Calculated properties

NbSiTi in #139 / PBEsol / lowest q = 0 optical phonon frequency ν_opt (minus sign if imaginary) 135.6 cm^-1
GaI5K4 in #79 / r2SCAN / computed bandgap energy 3.45 eV
Ru3Si4W in #146, +0.75% shear deformation between [11-20] and [1-100] / PET-MAD-S 1.6 (machine-learned potential) (remark: without LO-TO splitting) / highest phonon wavenumber at q = 0 (without LO–TO splitting) 416 cm^-1
Ca2LaO6Ta in #148 / PBEsol / bulk modulus B 133 GPa
AgCu2O6ScY2 in #5 / LDA (remark: doubtful) / harmonic mean of the directional hole effective masses 3.256 mₑ
Br2H5N in #44 / DD-PBE0 / computed bandgap energy 7.40 eV
NaAg3ZrSe4 in P-43m, +2% biaxial strain in the (111) plane / PET-OMAD-S (machine-learned potential) / volume 27.1 Å^3/atom
strontium zinc oxide in #166 / HSE06 / computed lowest direct bandgap 4.464 eV; vs experimental value: SrZnO2 (Pnma): band gap = 3.95 eV (nanostructure, optical absorption edge)
OS2Y2 in #36 / rVV10 (remark: doubtful) / harmonic mean of the directional hole effective masses 1.407 mₑ
CdMgSSe in #25, -0.75% biaxial strain parallel to (001) / HSE03 / computed bandgap energy 1.44 eV
NbRb3Se4 in #217 / PBEsol / effective mass of electrons 0.92 mₑ
AgTaWMo in Pmmm / HSE06 / computed bandgap energy 0.00 eV
8H-ZnS in P63mc / HSE06 / lowest q = 0 optical phonon frequency ν_opt (minus sign if imaginary) 33.82 cm^-1
GaAl2N2P in P3m1 / HSE06 (remark: doubtful: it includes the strain energy of another functional's geometry) / formation energy per atom -0.62 eV/atom
Cs3AgBr4 in Pm-3m / PBEsol (remark: doubtful: the cell and its end members may not have kept one structure) / excess enthalpy over a mechanical mixture of Fm-3m AgBr and Fm-3m CsBr 180.3 meV/atom
InMgZr2 in #65 / LDA / volume 20.7 Å^3/atom
NbPtTa3 in #8 / r2SCAN / formation energy per atom -0.22 eV/atom
SrSi in Pnma / r2SCAN / volume 27.6 Å^3/atom; vs experimental value: SrSi (Cmcm): volume = 27.64 Å³/atom (diffraction)
Al3As3BiIn in #156 / B3LYP / computed lowest direct bandgap 0.785 eV
As4CdGe2Mg in #82, +1% [100] uniaxial strain / PET-OMat-S (machine-learned potential) / volume 26.0 Å^3/atom
In4Pd3Pt5 in #2 / HSEsol / volume 16.1 Å^3/atom
NiSc3Zn2 in #123 / HSE06 / computed bandgap energy 0.00 eV
KBiSeTe in R3m / LDA / computed bandgap energy 1.17 eV
C54 Al2Ru / PBEsol / Hill shear modulus 110.0 GPa / Hill Young's modulus E_H 274.2 GPa / Poisson's ratio (Voigt–Reuss–Hill average) 0.246 / v_L (polycrystal) 7.224 km s⁻¹ / polycrystalline transverse sound velocity 4.191 km s⁻¹ / Debye characteristic temperature from elastic data 578.6 K; vs experimental value: Debye temperature = 520 K (orthorhombic TiSi2 type, ceramic, from elastic constants, ultrasonic pulse echo)